Computed values

FeC2N2S2 [C2/m, no. 12], uniaxially strained by -1.5% along [100] by PBEsol+DMFT (remark: not the ground state) -> computed band gap 1.8 eV [experimental value: unstrained FeC2N2S2 (C2/m): band gap = 3.2 eV (powder, diffuse reflectance)]
SnSc2Se5 [P-1, no. 2] by HSE06+D3(BJ) (remark: doubtful: the gap is so narrow that the bands may be crossed or inverted) -> computed band gap 0.1 eV
InIrTiBa [F-43m, no. 216] by PET-OMat-S (machine-learned potential) -> ΔEf 0.3 eV per atom
Ru3Cu3NbTa [P4mm, no. 99] by DFT (PBEsol) -> c33 264.3 GPa, c44 121.0 GPa, polycrystalline Poisson's ratio ν (Hill average) 0.331, longitudinal sound velocity vl (polycrystalline) 5.355 km s⁻¹, shear sound speed (polycrystalline) 2.692 km s⁻¹, Debye temperature (elastic) 375.2 K
K3Cu2AgC6 [C2/m] by DFT (PBEsol) (remark: doubtful: it relaxed to a cell whose proportions differ from the given one's by over 8%) -> cell volume per atom 22 Å³ per atom
In7P5Sb2 [R3m] by PET-MAD-S 1.6 (machine-learned potential) (remark: without LO-TO splitting) -> highest phonon wavenumber at q = 0 (without LO–TO splitting) 328 1/cm
Ta2HfN [P4/nmm, no. 129] by DFT (PBEsol) -> c33 371.4 GPa, c44 89.51 GPa, polycrystalline Poisson's ratio ν (Hill average) 0.332, longitudinal sound velocity vl (polycrystalline) 4.704 km s⁻¹, shear sound speed (polycrystalline) 2.360 km s⁻¹, Debye temperature (elastic) 320.8 K
WNb [Cmmm, no. 65], under 2.5 GPa pressure by DFT (PBEsol) -> near-Fermi-level density of states (DOS, window half-width ≈ 0.2 eV) 0.595 states/eV per atom, average electron speed at the Fermi level 7.822 10⁵ m/s, polarization-averaged intraband plasma energy 8.260 eV, orientationally averaged ρλ figure of merit 6.664 10⁻¹⁶ Ω m²
AlCd2KSe4 [I-4, no. 82], under 2 GPa pressure by DFT (PBEsol) -> cell volume per atom 28 Å³ per atom
ordered ZrS1.25Se0.75 [Pm, no. 6] by OFR2 -> reciprocal of the direction-averaged inverse hole effective mass 0.461 mₑ
bismuth orthoniobate (BiNbO4) [C2/c, no. 15], biaxially strained by +2% in the (001) plane by LC-ωPBE -> cell volume per atom 13 Å³ per atom [experimental value: unstrained BiNbO4 (P-1): volume = 13.55 Å³/atom (diffraction)]
LiAgPb2I6 [R3], at 2 GPa by DFT (r2SCAN) (remark: without LO-TO splitting) -> highest phonon wavenumber at q = 0 (without LO–TO splitting) 218 1/cm
cupric sulfide (CuS) [Fm-3m, no. 225] by DFT (PBEsol) -> near-Fermi-level density of states (DOS, window half-width ≈ 0.4 eV) 0.502 states/eV per atom, frequency of the highest optical mode at Γ in the computed cell 297.4 1/cm
Ca2In3GaTe8 [Pm] by PET-OMat-S (machine-learned potential) (remark: without LO-TO splitting) -> highest phonon wavenumber at q = 0 (without LO–TO splitting) 204 1/cm
IrClBr3 [Cc, no. 9] by DFT (r2SCAN) -> magnetic moment per atom 0.2 μB/atom
Cu4SiGeSe6 [Cm, no. 8] by DFT (r2SCAN) (remark: without LO-TO splitting) -> highest phonon wavenumber at q = 0 (without LO–TO splitting) 413 1/cm
Al2InP2Sb [Cm, no. 8] by DFT (PBEsol) (remark: doubtful) -> average ε∞ 10.71, average κL at 300 K 18.59 W/(m K), Tr(κL)/3 at 300 K with zero isotopic mass variance 18.70 W/(m K), n∞ (orientational average) 3.273
AlMo6Ge [Pm-3, no. 200] by DFT (PBEsol) -> near-Fermi-level density of states (DOS, window half-width ≈ 0.4 eV) 0.462 states/eV per atom, G_VRH 131.4 GPa, Hill Young's modulus EH 335.1 GPa, frequency of the highest optical mode at Γ in the computed cell 351.4 1/cm, mixing energy relative to Mo3Ge and Mo3Al in the Pm-3n structure -11.19 meV/atom, polycrystalline Poisson's ratio ν (Hill average) 0.276
SnBa2OS3 [Immm, no. 71] by DFT (PBEsol) -> softest optical mode frequency at q = 0 (negative if unstable) -65.62 1/cm
RuMgO4 [Pnc2, no. 30] by hybrid DFT (HSE06) (remark: doubtful: it relaxed to a cell whose proportions differ from the given one's by over 8%) -> bulk elastic modulus 129 GPa
Ag4Mg2Sr [I4/mmm, no. 139] by DFT (LDA) (remark: doubtful) -> near-Fermi-level density of states (DOS, window half-width ≈ 0.2 eV) 0.330 states/eV per atom
Mg3PCl3 [Pm-3m, no. 221] by BEEF-vdW -> softest optical mode frequency at q = 0 (negative if unstable) 45.11 1/cm
chalcopyrite ZnSnN2 [I-42d] by B1WC -> cell volume per atom 13 Å³ per atom
HgAg2GeSSe3 [Cm, no. 8], +1% (001) biaxial strain, out-of-plane dimension fixed by PET-OMAD-S (machine-learned potential) (remark: without LO-TO splitting) -> highest phonon wavenumber at q = 0 (without LO–TO splitting) 327 1/cm
PbTiS2Se2 [P3m1] by r2SCAN+rVV10 (remark: without LO-TO splitting) -> highest phonon wavenumber at q = 0 (without LO–TO splitting) 313 1/cm
BaCa2MgO [P4/mmm] by hybrid DFT (HSE06) -> c33 61.06 GPa, c44 28.20 GPa, polycrystalline Poisson's ratio ν (Hill average) 0.234, longitudinal sound velocity vl (polycrystalline) 4.548 km s⁻¹, shear sound speed (polycrystalline) 2.680 km s⁻¹, Debye temperature (elastic) 291.2 K
In2Si2S3O3 [P1, no. 1], uniaxially strained by -1% along [001] by hybrid DFT (HSE06) -> first-shell Si bond distance (max.) 1.645 angstrom, average transverse strain 0.271 %
Cu5Pd3 [Cmmm, no. 65], uniaxially strained by +1.6% along [001] by MEAM (force field) -> cell volume per atom 12 Å³ per atom
anhydrite (calcium sulphate), uniaxially strained by -0.8% along [100] by DFT (r2SCAN) -> computed band gap 6.9 eV
AgKB2O4 [Cm, no. 8] by DFT (PBEsol) -> bulk elastic modulus 40 GPa
Cd3MgSeTe3 [Amm2, no. 38] by PET-OMat-S (machine-learned potential) -> cell volume per atom 34 Å³ per atom
Ni4Sr3BaSi4 [I4mm, no. 107], biaxially strained by +0.75% in the (100) plane by PET-OMAD-S (machine-learned potential) -> energy difference ΔE with respect to the unstrained lattice 11.08 meV/atom, mean in-plane stress (negative in compression) 0.178 GPa